| Compound | Symmetry | System | experimental value | Method | Result |
|---|---|---|---|---|---|
| (NH₄)₂S₄ | C2 | - | - | r2SCAN+rVV10 | calculated Eg 2.35 eV |
| rubidium metaphosphate (RbPO₃) | R3m | - | RbPO3 (P21/c): formation enthalpy = -1237 kJ/mol, or -2.565 eV/atom (298.15 K, National Bureau of Standards evaluation of decomposition pressures) | HSE06 | E_form -2.32 eV/atom |
| LiBiSe2 | P-3m1 | compare: structure | - | LDA against the same structure | relative energy ΔE_LDA with respect to the trial's reported lower-energy structure 24 meV atom⁻¹ |
| Ca₆Zr₅TiF₃₆ | P-3m1 | - | - | PBE0 | E_form -4.01 eV/atom |
| NaZn₂InTe₄ | I-42m | - | - | r2SCAN | atomic volume 33.0 Å³/atom |
| NaLiF2 | Pna21 | - | - | r2SCAN | net magnetization 0.00 Bohr magnetons per atom |
| CoOsAs₄ | P2/m | - | - | r2SCAN | electronic DOS at the Fermi energy normalised by its emptier-side mean 0.50; mean DOS on the emptier side of the Fermi level 0.34 per eV per atom |
| CsAg3S2 | P-3m1 | - | - | r2SCAN | net magnetization 0.00 Bohr magnetons per atom |